Calculated properties

TaMo$_{3}$As$_{4}$ (space group P-6m2, No. 187) was studied in PET-MAD-S 1.6 (machine-learned potential) (remark: without LO-TO splitting), where its highest optical phonon frequency at Γ equals 270 1/cm.
Within DFT (PBEsol), a free-standing 2D crystal of AgC$_{12}$ (remark: doubtful: differences from other cells or methods may come from unequal k-meshes, smearings or other settings; without LO-TO splitting) is found to have a highest optical phonon frequency at Γ of 1605 1/cm.
When Si0.5Ge0.5 (diamond-type random alloy, Fd-3m) is measured, the highest zone-centre phonon is 490 cm⁻¹ (film, 300 K, Raman scattering). Within GFN1-xTB (tight binding), SiGe (space group P3m1, No. 156) (uniaxial ε_[1-100] = -1.5%, ε$_{⊥}$ = 0) (remark: without LO-TO splitting) is found to have a highest optical phonon frequency at Γ of 395 1/cm.
Within SevenNet-l3i5 (machine-learned potential), Ba$_{3}$ZrHf$_{2}$O$_{9}$ (space group P4/mmm, No. 123) (remark: without LO-TO splitting) is found to have a highest optical phonon frequency at Γ of 697 1/cm.
AlBNAs (space group P-6m2, No. 187) was studied in PBE+D3(BJ) (remark: without LO-TO splitting), where its highest optical phonon frequency at Γ equals 961 1/cm.
Within PET-OMat-S (machine-learned potential), YGa2AlN4 (space group P-42m) (remark: without LO-TO splitting) is found to have a highest optical phonon frequency at Γ of 678 1/cm.
WSiC$_{2}$ (space group P3m1, No. 156) was studied in DFT (PBEsol) (remark: without LO-TO splitting), where its highest optical phonon frequency at Γ equals 780 1/cm.
Within DFT (PBE), TiC (space group Fm-3m) (on the lattice of VC) (remark: without LO-TO splitting) is found to have a highest optical phonon frequency at Γ of 642 1/cm.